## Eu5Nb4SbO20 [I41/a]
DFT (r2SCAN) results
remark: the magnetic order is undecided
net magnetization: 0.00 Bohr magnetons per atom

## MnAlSb₂O₆ [P-1]
r²SCAN+rVV10 results
formation energy: -2.07 eV per atom

## KCu₂NbSe₄ [Ama2]
r²SCAN+rVV10 results
rigidity modulus: 12 GPa
Young's modulus (Y): 32 GPa

## MgMn₂GeN [P4/mmm]
DFT (r2SCAN) results
formation energy: -0.42 eV per atom

## Ba2(SeO3)(SeO4) [P21/c]
r²SCANh results
cell volume per atom: 16.9 Å^3/atom

## Tl₂PdBrF₃ [Amm2]
hybrid DFT (HSE06) results
computed band gap: 2.72 eV

## RbMnO₂ [Pnma]
DFT-PBE results
cell volume per atom: 17.8 Å^3/atom

## Mn3(AsO4)2 [R-3m]
r²SCAN+U results
cell volume per atom: 11.8 Å^3/atom
lab value: Mn3(AsO4)2 (P21/c): volume 13.09 Å³/atom (296 K, diffraction)

## AlSeBr [P21/c]
r²SCAN+D4 results
formation energy: -1.13 eV per atom

## KGaH₂ [Cmcm]
G0W0 from HSE06 results
lowest direct HSE06+G0W0 bandgap: 2.48 eV
G0W0 offset of the lowest direct gap above the band gap (HSE06 starting point): 0.00 eV

## Ag₂Fe₃O₂F₇ [P4/mmm]
r²SCAN+U results
mass per unit volume: 5.07 g/cm³

## RuP₂O₇ [P2₁]
r²SCAN+rVV10 results
maximum on-site magnetic moment: 1.12 μB
spontaneous magnetization: 0.00 T
magnetic energy difference ΔE = E_other − E_FM (lowest-energy other order): -16 meV per magnetic atom

## Ca9Ge [P-31m]
DFT (r2SCAN) results
formation energy: -0.13 eV per atom

## V2OI2 [I4/mmm]
r²SCAN+rVV10 results
mass per unit volume: 5.29 g/cm³
atomisation energy per atom: 4.38 eV per atom

## PrMn2As3O12 [P2]
DFT (r2SCAN) results
cell volume per atom: 11.4 Å^3/atom

## TmAgPb [P-62m]
DFT (r2SCAN) results
remark: 4f levels left out
computed band gap: 0.00 eV